## Pd6Cu2B in #225, biaxial ε∥ = +2%, (001) plane
GGA-PBEsol results
volume per atom: 13.6 A^3/atom

## Ba2Pt2Pd2Sb3 in #119
vdW-DF2 results
volume per atom: 29.3 A^3/atom

## Sc2S3 in #166
PET-MAD-S 1.6+D3(BJ) (machine-learned potential) results
volume per atom: 22.4 A^3/atom

## Ag2Zn3Tl3 in #155
GGA-PBEsol results
volume per atom: 20.0 A^3/atom

## Ba2Ag3Se2Te2 in #139
vdW-DF-cx results
volume per atom: 29.0 A^3/atom

## Fe6GaTl in #123, biaxial ε∥ = -0.75%, (001) plane
LDA results
volume per atom: 12.1 A^3/atom

## IrO2 in #136
TM results
volume per atom: 10.8 A^3/atom
experiment: volume = 10.68 Å³/atom (diffraction)

## KCuS in Cmcm
PET-MAD-S 1.6 (machine-learned potential) results
volume per atom: 21.5 A^3/atom

## Hg3Zn3Se4Te2 in P3m1, +3% biaxial strain in the (0001) plane
SOGGA results
volume per atom: 28.0 A^3/atom

## Co3PdPt2 in Amm2, spins alternating (010) planes
GGA-PBEsol results
volume per atom: 12.9 A^3/atom

## Co2N in #60
r²SCAN results
volume per atom: 8.9 A^3/atom
experiment: Co2N (Pnnm): volume = 9.52 Å³/atom (diffraction)

## Sr3Al2Cd4 in #12
r²SCAN results
volume per atom: 28.2 A^3/atom